Calculated properties

When Ag1 Al1 Ga4 Te8 in P4̄2m, no. 111 is calculated with r²SCAN+SOC (remark: doubtful), the hole effective mass m_h* harmonically averaged over directions is 0.224 m0.
In experiments on O4 Si1 Zn2 (R-3), the static permittivity is 6.6 (polycrystal, millimetre-wave dielectric measurement). We ran PBEsol on O4 Si1 Zn2 in P3̄m1, no. 164 and found that its low-frequency dielectric constant is 13.3.
As measured, CdSe (P63mc) has a volume of 28.05 Å³/atom (diffraction). When sphalerite-type CdSe is calculated with PBEsol, the volume per atom is 28.2 Å^3/atom.
We ran PBEsol on C1 N1 V2 W2 in I4̄m2, no. 119 and found that its lowest q = 0 optical phonon frequency ν_opt (minus sign if imaginary) is 145.1 cm⁻¹, its basal-plane resistivity due to electron-phonon scattering at 300 K is 23.32 μΩ·cm, its phonon-induced electrical resistivity in the c direction at 300 K is 26.78 μΩ·cm, its λ_e-ph is 0.442 and its electron mean free path at 300 K is 4.731 nm.
We ran optB86b-vdW on As2 Be2 Li1 Na1 in P3̄m1, no. 164 and found that its hole effective mass m_h* harmonically averaged over directions is 0.357 m0.
We ran optB86b-vdW on Ag4 Cu1 Rh1 in Pmmm, no. 47 and found that its average DOS within approximately ±0.2 eV of the Fermi level is 0.607 states/eV per atom, its near-E_F spin polarization is -21.74 % and its highest spin moment of any atom is 0.363 Bohr magnetons.
We ran r2SCAN on La1 Pt1 Si1 in I4₁md, no. 109 (-1% biaxial strain in the (001) plane) and found that its average DOS within approximately ±0.2 eV of the Fermi level is 0.574 states/eV per atom, its energy difference ΔE with respect to the unstrained lattice is 2.235 meV/atom and its mean in-plane stress σ_∥ (positive = tensile) is -1.585 GPa.
When C2 N1 Nb1 W2 in Amm2, no. 38 is calculated with r2SCAN, the volume per atom is 10.6 Å^3/atom.
We ran LDA on Ta8Al2SiGe in P422 and found that its average DOS within approximately ±0.4 eV of the Fermi level is 0.617 states/eV per atom and its Ta₄AlSi–Ta₄AlGe mixing energy (I422 endmembers as reference) is -2.551 meV/atom.
When Cl2 Mg3 Te2 in I2₁3, no. 199 is calculated with mBEEF, the E_f is -1.35 eV/atom.
When Al1 Co2 Ni1 Pt1 Si1 in I2₁2₁2₁, no. 24 (-1.5% biaxial strain in the (100) plane) is calculated with PET-OMAD-S (machine-learned potential), the lowest q = 0 optical phonon frequency ν_opt (minus sign if imaginary) is 85.18 cm⁻¹.
When Y2O2Te in I4/mmm (-0.8% uniaxial strain along [100]) is calculated with HSE06, the calculated band gap E_g is 1.59 eV.
When Ba2YAgO4 in P4/mmm is calculated with HSE06, the calculated minimum direct band gap is 3.303 eV.
We ran r2SCAN on Au2 In1 Pd2 Sb1 in P4̄m2, no. 115 and found that its product of resistivity and electron mean free path along the c direction is 16.30 10⁻¹⁶ Ω m².
We ran HSE06 on La2 O6 Sr1 Ti1 in R3̄, no. 148 (on the lattice of CaLa2TiO6) and found that its mean nearest-neighbour (NN) spacing is 2.052 angstrom and its mean Sr-site bond distance (CN = 6) is 2.350 angstrom.
We ran PBEsol on Cs2 H6 Pt1 in Fm3̄m, no. 225 and found that its volume per atom is 19.3 Å^3/atom.
We ran SevenNet-0 (machine-learned potential) on cubic perovskite SrFeO₃ in Pm3̄m, no. 221 (+3% biaxial strain in the (110) plane, other dimensions held) and found that its energy difference ΔE with respect to the unstrained lattice is 17.42 meV/atom and its mean in-plane stress σ_∥ (positive = tensile) is 7.458 GPa.
We ran PBEsol+DMFT on L12 TaRh3 in Pm-3m (-3.6% uniaxial strain along [110]) and found that its largest long-lived d-shell local moment in the paramagnetic state is 0.068 Bohr magnetons, its maximum short-time (τ = 0) d-shell moment is 1.260 Bohr magnetons and its mass enhancement m*/m is 1.126.
When Br2 Cl2 Ge1 Na2 in Cmmm, no. 65 (+2% uniaxial strain along [010]) is calculated with r2SCAN, the calculated minimum direct band gap is 3.332 eV.
When La2 Ni1 Pd1 in P4/mmm, no. 123 is calculated with mBEEF (remark: doubtful), the ⟨v_F⟩ is 4.528 10⁵ m/s.
When ordered Hg₀.₃₇₅Cd₀.₆₂₅S in R3m, no. 160 is calculated with PET-MAD-S 1.6 (machine-learned potential), the volume per atom is 25.7 Å^3/atom.
We ran PBEsol on Cu1 In1 S4 Sn1 in I4̄, no. 82 and found that its m_e* is 0.13 m0.
When Ga1 Te3 Y1 in Cmc2₁, no. 36 is calculated with HSE06+D3(BJ), the calculated minimum direct band gap is 0.977 eV, the hole effective mass m_h* harmonically averaged over directions is 0.312 m0, the isotropic shear modulus μ (Hill approximation) is 14.86 GPa, the Young's modulus (Voigt–Reuss–Hill average) is 38.55 GPa and the ν (Hill average) is 0.297.
We ran AM05 on ordered NiGe₀.₅Si₀.₅ in Pmn2₁, no. 31 and found that its volume per atom is 12.4 Å^3/atom.